DFT results

Compound; Symmetry; System; experimental value; Theory; Remark; Result
(102)-oriented Ga6PdLa surface; P4/mmm; -; -; RPBE; -; "adsorption energy of C by RPBE 3.45 eV; adsorption energy of CH3 by RPBE 0.67 eV; adsorption energy of C less that of CH3 by RPBE 2.78 eV"
InTa11Si24; C2; -; -; r2SCAN meta-GGA; -; net magnetic moment 0.00 μB per atom
(101)-oriented Hf3YN4 surface; C2/m; -; -; r2SCAN meta-GGA; -; adsorption energy of whole H2 in r2SCAN -0.09 eV
Ga5Ti2; Cmcm; -; -; r2SCAN meta-GGA; -; volume 15.6 Å³ per atom
rhombohedral bismuth(III) selenide; R-3m; -; volume 28.38 Å³/atom (diffraction); r2SCAN+rVV10; -; volume 29.2 Å³ per atom
SnGa2MgN4; I-42m; -; -; HSE06 hybrid DFT; -; least vertical distance from the electrons' band to the next, near its edge, in HSE06, up to 5 eV 1.79 eV
Sn2FeHf4; I4/mcm; -; -; r2SCAN meta-GGA; -; volume 22.0 Å³ per atom
moganite (silica); -; (40-3) facet; SiO2 (amorphous): mean surface energy 0.259 J/m² (296 K, heat of solution); r2SCAN+rVV10; -; surface energy 2.09 J/m²
(001)-oriented Pb4TlSe5 surface; I4/mmm; -; -; r2SCAN meta-GGA; -; adsorption energy of whole CO2 in r2SCAN -0.15 eV
Tl2HgSnTe4; I-42m; -; volume 31.54 Å³/atom (175 K, diffraction); r2SCANh; -; volume 33.9 Å³ per atom
Pb15Zr16RuO48; P1; -; -; r2SCAN meta-GGA; -; bulk modulus 110 GPa
Ta4MnC2S4; R-3m; -; -; r2SCAN+rVV10; -; formation energy -1.00 eV per atom
LuPt; Pnma; -; -; r2SCAN meta-GGA; -; "shear modulus 38 GPa; Young's modulus 102 GPa"
tantalum monosulfide (TaS); P63/mmc; -; -; r2SCAN+rVV10; -; volume 15.2 Å³ per atom
Ag16BiMg7O32; I-4; -; -; r2SCAN meta-GGA; -; volume 11.7 Å³ per atom
(11-20)-oriented Hf2Te3 surface; R-3; -; -; r2SCAN meta-GGA; -; work function 4.54 eV
Ga5V2; P4/mbm; -; -; r2SCAN+rVV10; -; net magnetic moment 0.00 μB per atom
(301)-oriented Pb2Rb2O3 surface; I213; -; -; r2SCAN+rVV10; may be polar; surface energy 0.60 J/m²
NbTiN2; Pmmn; -; -; r2SCAN meta-GGA; -; formation energy -1.56 eV per atom
Nb4GaC3; P63/mmc; (10-11) surface; -; r2SCAN meta-GGA; -; surface energy 2.31 J/m²
In3AsSe3; Cm; -; -; r2SCAN+rVV10; -; net magnetic moment 0.00 μB per atom
In4GeAs2S; I-4; -; -; HSE06 hybrid DFT; -; calculated band gap 0.46 eV
Y2Ca3Si3O12; Pnma; -; -; r2SCAN meta-GGA; -; "shear modulus 54 GPa; Young's modulus 133 GPa"
BeCdS2; Pna21; -; -; HSE06+D3; -; formation energy -0.95 eV per atom
InCu2Th2; Cmmm; -; -; r2SCAN meta-GGA; -; "density 10.17 g/cm³; energy above competing phases -15 meV/atom; cohesive energy 4.72 eV/atom; states at Fermi level 0.72 per eV per atom"
VFeTe3; P21/m; -; -; r2SCAN+rVV10; -; exfoliation energy 21.0 meV/Å²
Cu2MgO4; I41/amd; (001) surface; -; r2SCAN meta-GGA; may be polar; surface energy 0.95 J/m²
wurtzite boron phosphide; P63mc; -; "BP (F-43m): cohesive energy 5.04 eV per atom (heats of formation); BP (sphalerite, F-43m): density 2.97 g/cm³ (theoretical (X-ray) density)"; r2SCAN meta-GGA; -; "density 2.98 g/cm³; energy above competing phases 14 meV/atom; cohesive energy 5.25 eV/atom"
Ga4Mg2Y; C2/c; -; -; r2SCAN meta-GGA; -; bulk modulus 65 GPa
IrCuF6; R-3; -; -; r2SCAN+rVV10; -; net magnetic moment 0.25 μB per atom
AlPd2Eu; Pnma; neutral Al vacancy (V_{Al}), Al-rich; -; r2SCAN meta-GGA; -; formation energy 1.97 eV
NH4Be2(BO3)F2; R3; -; -; r2SCAN+rVV10; -; "density 2.06 g/cm³; energy above competing phases -14 meV/atom; cohesive energy 5.03 eV/atom"